Calculated properties

r2SCAN run on CdAlAsSe (R3m, no. 160) (remark: without LO-TO splitting) finished: highest optical phonon frequency at Γ = 346 cm⁻¹
r2SCAN run on Sc3O4Cl (Cmcm, no. 63) (remark: without LO-TO splitting) finished: highest optical phonon frequency at Γ = 660 cm⁻¹
r2SCANh run on CaTeO4 (Pbcn) (remark: without LO-TO splitting) finished: highest optical phonon frequency at Γ = 817 cm⁻¹
PBE0 run on Ba2Sc2O5 (Pbam) (remark: without LO-TO splitting) finished: highest optical phonon frequency at Γ = 733 cm⁻¹
r2SCAN+U run on BaBi3Fe3TiO12 (R3) (remark: without LO-TO splitting) finished: highest optical phonon frequency at Γ = 757 cm⁻¹
r2SCAN+rVV10 run on Pb7SnTe8 (Fm-3m, no. 225) (remark: without LO-TO splitting) finished: highest optical phonon frequency at Γ = 111 cm⁻¹
PBE0 run on Dy2O3 (Ia-3) (remark: without LO-TO splitting) finished: highest optical phonon frequency at Γ = 597 cm⁻¹ [measured: highest zone-centre phonon 589 cm⁻¹ (powder, Raman)]
r2SCAN run on Sr2MnHfO6 (I4/m, no. 87) (remark: without LO-TO splitting) finished: highest optical phonon frequency at Γ = 828 cm⁻¹
r2SCAN+U run on GaAl3O6 (R3) (remark: without LO-TO splitting) finished: highest optical phonon frequency at Γ = 743 cm⁻¹
HSEsol run on PbLa2Br2 (P-3m1, no. 164) (remark: without LO-TO splitting) finished: highest optical phonon frequency at Γ = 154 cm⁻¹
r2SCANh run on LiZnAsO4·H2O (Pna21, no. 33) (remark: without LO-TO splitting) finished: highest optical phonon frequency at Γ = 3744 cm⁻¹
r2SCAN+U run on Ba8Mn8O21 (Pm, no. 6) (remark: without LO-TO splitting) finished: highest optical phonon frequency at Γ = 714 cm⁻¹
r2SCAN+U run on CaNi(CO3)2 (R-3, no. 148) (remark: without LO-TO splitting) finished: highest optical phonon frequency at Γ = 1437 cm⁻¹
r2SCANh run on Zn2GaO2N (Cmc21) (remark: without LO-TO splitting) finished: highest optical phonon frequency at Γ = 723 cm⁻¹
r2SCAN run on Ti3O3N2 (Cmcm) (remark: without LO-TO splitting) finished: highest optical phonon frequency at Γ = 742 cm⁻¹
r2SCANh run on chalcopyrite CuBSe2 (remark: without LO-TO splitting) finished: highest optical phonon frequency at Γ = 596 cm⁻¹
HSE06 run on thorium oxide (Fm-3m, no. 225) (remark: without LO-TO splitting) finished: highest optical phonon frequency at Γ = 459 cm⁻¹ [measured: highest zone-centre phonon 466 cm⁻¹ (by Raman spectroscopy, on a single crystal)]
r2SCAN+U run on Ni2SiO4 (Fd-3m) (remark: without LO-TO splitting) finished: highest optical phonon frequency at Γ = 838 cm⁻¹ [measured: highest zone-centre phonon 849 cm⁻¹ (spinel, Raman)]
r2SCAN+U run on NbV2O6 (P1) (remark: without LO-TO splitting) finished: highest optical phonon frequency at Γ = 810 cm⁻¹
r2SCAN run on AgCuZnGeTe4 (I-4, no. 82) (remark: without LO-TO splitting) finished: highest optical phonon frequency at Γ = 218 cm⁻¹
r2SCAN0 run on B20 RuGe (remark: without LO-TO splitting) finished: highest optical phonon frequency at Γ = 315 cm⁻¹
r2SCANh run on AcBiO3 (P21/c, no. 14) (remark: without LO-TO splitting) finished: highest optical phonon frequency at Γ = 610 cm⁻¹
r2SCAN+U run on copper germanate (P21/c, no. 14) (remark: without LO-TO splitting) finished: highest optical phonon frequency at Γ = 782 cm⁻¹ [measured: CuGeO3 (Pmma): highest zone-centre phonon 879 cm⁻¹ (Raman scattering)]
r2SCAN+rVV10 run on Mg4MnS5 (I-4, no. 82) (remark: without LO-TO splitting) finished: highest optical phonon frequency at Γ = 349 cm⁻¹
r2SCANh run on MgSn2O5 (Cmcm, no. 63) (remark: without LO-TO splitting) finished: highest optical phonon frequency at Γ = 768 cm⁻¹
HSE06 run on BaAlBO4 (R3, no. 146) (remark: without LO-TO splitting) finished: highest optical phonon frequency at Γ = 1001 cm⁻¹
PBE0 run on Al2HfO5 (Cmcm) (remark: without LO-TO splitting) finished: highest optical phonon frequency at Γ = 868 cm⁻¹
r2SCAN run on ZnAl10O16 (R3m, no. 160) (remark: without LO-TO splitting) finished: highest optical phonon frequency at Γ = 891 cm⁻¹
r2SCANh run on Cs2Ti5O11 (C2/m) (remark: without LO-TO splitting) finished: highest optical phonon frequency at Γ = 972 cm⁻¹
r2SCANh run on GaGeO3 (P-31m, no. 162) (remark: without LO-TO splitting) finished: highest optical phonon frequency at Γ = 818 cm⁻¹
r2SCAN+U run on MgNi4O8 (R-3m, no. 166) (remark: without LO-TO splitting) finished: highest optical phonon frequency at Γ = 661 cm⁻¹
HSE06 run on yavapaiite-type BaGe(PO4)2 (remark: without LO-TO splitting) finished: highest optical phonon frequency at Γ = 1214 cm⁻¹